Calculated properties

Q: What does HSE06 give for Ag4SiO4 [P42/n]?
A: The a-axis lattice thermal conductivity at 300 K (BTE, HSE06) is 1.37 W m⁻¹ K⁻¹, the κL along b at 300 K (BTE, HSE06) is 1.37 W m⁻¹ K⁻¹, the lattice part of the thermal conductivity parallel to c at 300 K (Boltzmann transport theory, HSE06 hybrid DFT) is 1.07 W m⁻¹ K⁻¹, the mean free path above which phonons carry half of the heat at 300 K (Boltzmann transport, HSE06) is 13.1 nm, the HSE06-BTE average κ_lat at 300 K with no isotope scattering is 1.27 W m⁻¹ K⁻¹ and the HSE06-BTE ratio of four-phonon to total scattering for heat-conducting modes at T = 300 K is 20.5 %.

Q: What does HSE06 give for KPt₄O₈ [#12] (remark: without scattering by spins)?
A: The a-axis lattice thermal conductivity at 300 K (BTE, HSE06) is 31.56 W m⁻¹ K⁻¹, the κL along b at 300 K (BTE, HSE06) is 26.46 W m⁻¹ K⁻¹, the lattice part of the thermal conductivity parallel to c at 300 K (Boltzmann transport theory, HSE06 hybrid DFT) is 5.83 W m⁻¹ K⁻¹, the HSE06-BTE average κ_lat at 300 K with no isotope scattering is 19.16 W m⁻¹ K⁻¹ and the κL along the highest-κL direction (BTE, HSE06, 300 K) is 31.58 W m⁻¹ K⁻¹.

Task: estimate the HSE06 result for aragonite-type LaBO₃.
Answer: a-axis lattice thermal conductivity at 300 K (BTE, HSE06) 3.30 W m⁻¹ K⁻¹, κL along b at 300 K (BTE, HSE06) 3.17 W m⁻¹ K⁻¹, lattice part of the thermal conductivity parallel to c at 300 K (Boltzmann transport theory, HSE06 hybrid DFT) 3.31 W m⁻¹ K⁻¹, mean free path above which phonons carry half of the heat at 300 K (Boltzmann transport, HSE06) 14.5 nm, HSE06-BTE average κ_lat at 300 K with no isotope scattering 3.57 W m⁻¹ K⁻¹ and HSE06-BTE ratio of four-phonon to total scattering for heat-conducting modes at T = 300 K 7.9 %

Q: What does HSE06 give for Mg₂ZnN₂ [#139]?
A: The a-axis lattice thermal conductivity at 300 K (BTE, HSE06) is 15.20 W m⁻¹ K⁻¹, the κL along b at 300 K (BTE, HSE06) is 15.20 W m⁻¹ K⁻¹, the lattice part of the thermal conductivity parallel to c at 300 K (Boltzmann transport theory, HSE06 hybrid DFT) is 19.04 W m⁻¹ K⁻¹, the mean free path above which phonons carry half of the heat at 300 K (Boltzmann transport, HSE06) is 32.6 nm, the HSE06-BTE average κ_lat at 300 K with no isotope scattering is 17.62 W m⁻¹ K⁻¹ and the HSE06-BTE ratio of four-phonon to total scattering for heat-conducting modes at T = 300 K is 6.0 %.

Q: What does HSE06 give for CdGeAsP [#24]?
A: The a-axis lattice thermal conductivity at 300 K (BTE, HSE06) is 9.39 W m⁻¹ K⁻¹, the κL along b at 300 K (BTE, HSE06) is 9.72 W m⁻¹ K⁻¹, the lattice part of the thermal conductivity parallel to c at 300 K (Boltzmann transport theory, HSE06 hybrid DFT) is 8.78 W m⁻¹ K⁻¹, the mean free path above which phonons carry half of the heat at 300 K (Boltzmann transport, HSE06) is 287.1 nm, the HSE06-BTE average κ_lat at 300 K with no isotope scattering is 9.48 W m⁻¹ K⁻¹ and the HSE06-BTE ratio of four-phonon to total scattering for heat-conducting modes at T = 300 K is 10.9 %.

Q: What does HSE06 give for chalcopyrite ZnGeP₂ [#122]?
A: The a-axis lattice thermal conductivity at 300 K (BTE, HSE06) is 40.05 W m⁻¹ K⁻¹, the κL along b at 300 K (BTE, HSE06) is 40.05 W m⁻¹ K⁻¹, the lattice part of the thermal conductivity parallel to c at 300 K (Boltzmann transport theory, HSE06 hybrid DFT) is 42.04 W m⁻¹ K⁻¹, the mean free path above which phonons carry half of the heat at 300 K (Boltzmann transport, HSE06) is 518.7 nm, the HSE06-BTE average κ_lat at 300 K with no isotope scattering is 43.78 W m⁻¹ K⁻¹ and the HSE06-BTE ratio of four-phonon to total scattering for heat-conducting modes at T = 300 K is 8.6 %.
Measurements on it find a thermal conductivity of 35 W/(m K) (in the basal plane, 300 K) and a thermal conductivity of 36 W/(m K) (along c, 300 K).

Task: estimate the HSE06 result for BeZnGe₂Sb₄ [#121] (remark: without scattering by electrons; metallic, and in good metals electrons carry most of the heat; the lattice part leaves out scattering by electrons, so may be too high).
Answer: a-axis lattice thermal conductivity at 300 K (BTE, HSE06) 27.95 W m⁻¹ K⁻¹, κL along b at 300 K (BTE, HSE06) 27.95 W m⁻¹ K⁻¹, lattice part of the thermal conductivity parallel to c at 300 K (Boltzmann transport theory, HSE06 hybrid DFT) 24.62 W m⁻¹ K⁻¹, HSE06-BTE average κ_lat at 300 K with no isotope scattering 27.89 W m⁻¹ K⁻¹ and κL along the highest-κL direction (BTE, HSE06, 300 K) 27.95 W m⁻¹ K⁻¹

Q: What does HSE06 give for MgZr(BO3)2 [R-3]?
A: The a-axis lattice thermal conductivity at 300 K (BTE, HSE06) is 9.55 W m⁻¹ K⁻¹, the κL along b at 300 K (BTE, HSE06) is 9.55 W m⁻¹ K⁻¹, the lattice part of the thermal conductivity parallel to c at 300 K (Boltzmann transport theory, HSE06 hybrid DFT) is 7.00 W m⁻¹ K⁻¹, the mean free path above which phonons carry half of the heat at 300 K (Boltzmann transport, HSE06) is 28.4 nm, the HSE06-BTE average κ_lat at 300 K with no isotope scattering is 8.97 W m⁻¹ K⁻¹ and the HSE06-BTE ratio of four-phonon to total scattering for heat-conducting modes at T = 300 K is 4.7 %.

Task: estimate the HSE06 result for orthorhombic ZnSnN2 [Pna21].
Answer: a-axis lattice thermal conductivity at 300 K (BTE, HSE06) 45.64 W m⁻¹ K⁻¹, κL along b at 300 K (BTE, HSE06) 44.21 W m⁻¹ K⁻¹, lattice part of the thermal conductivity parallel to c at 300 K (Boltzmann transport theory, HSE06 hybrid DFT) 47.66 W m⁻¹ K⁻¹, mean free path above which phonons carry half of the heat at 300 K (Boltzmann transport, HSE06) 276.8 nm, HSE06-BTE average κ_lat at 300 K with no isotope scattering 52.85 W m⁻¹ K⁻¹ and HSE06-BTE ratio of four-phonon to total scattering for heat-conducting modes at T = 300 K 4.6 %

Q: What does HSE06 give for cubic ZnS?
A: The a-axis lattice thermal conductivity at 300 K (BTE, HSE06) is 35.36 W m⁻¹ K⁻¹, the κL along b at 300 K (BTE, HSE06) is 35.36 W m⁻¹ K⁻¹, the lattice part of the thermal conductivity parallel to c at 300 K (Boltzmann transport theory, HSE06 hybrid DFT) is 35.36 W m⁻¹ K⁻¹, the mean free path above which phonons carry half of the heat at 300 K (Boltzmann transport, HSE06) is 305.1 nm, the HSE06-BTE average κ_lat at 300 K with no isotope scattering is 39.44 W m⁻¹ K⁻¹ and the HSE06-BTE ratio of four-phonon to total scattering for heat-conducting modes at T = 300 K is 18.0 %.
In the lab, it shows a thermal conductivity of 27 W/(m K) (m-ZnS grade).

Task: estimate the HSE06 result for orthorhombic MgSiN₂ [#33].
Answer: a-axis lattice thermal conductivity at 300 K (BTE, HSE06) 53.64 W m⁻¹ K⁻¹, κL along b at 300 K (BTE, HSE06) 61.08 W m⁻¹ K⁻¹, lattice part of the thermal conductivity parallel to c at 300 K (Boltzmann transport theory, HSE06 hybrid DFT) 60.85 W m⁻¹ K⁻¹, mean free path above which phonons carry half of the heat at 300 K (Boltzmann transport, HSE06) 215.5 nm, HSE06-BTE average κ_lat at 300 K with no isotope scattering 61.22 W m⁻¹ K⁻¹ and HSE06-BTE ratio of four-phonon to total scattering for heat-conducting modes at T = 300 K 2.1 %
In the lab, it shows a thermal conductivity of 23 W/(m K) (polycrystal, 300 K) and a thermal conductivity of 23 W/(m K) (ceramic, 300 K).

Q: What does HSE06 give for CdGaSbTe [#160]?
A: The a-axis lattice thermal conductivity at 300 K (BTE, HSE06) is 8.85 W m⁻¹ K⁻¹, the κL along b at 300 K (BTE, HSE06) is 8.85 W m⁻¹ K⁻¹, the lattice part of the thermal conductivity parallel to c at 300 K (Boltzmann transport theory, HSE06 hybrid DFT) is 6.79 W m⁻¹ K⁻¹, the mean free path above which phonons carry half of the heat at 300 K (Boltzmann transport, HSE06) is 67.9 nm, the HSE06-BTE average κ_lat at 300 K with no isotope scattering is 8.35 W m⁻¹ K⁻¹ and the HSE06-BTE ratio of four-phonon to total scattering for heat-conducting modes at T = 300 K is 17.2 %.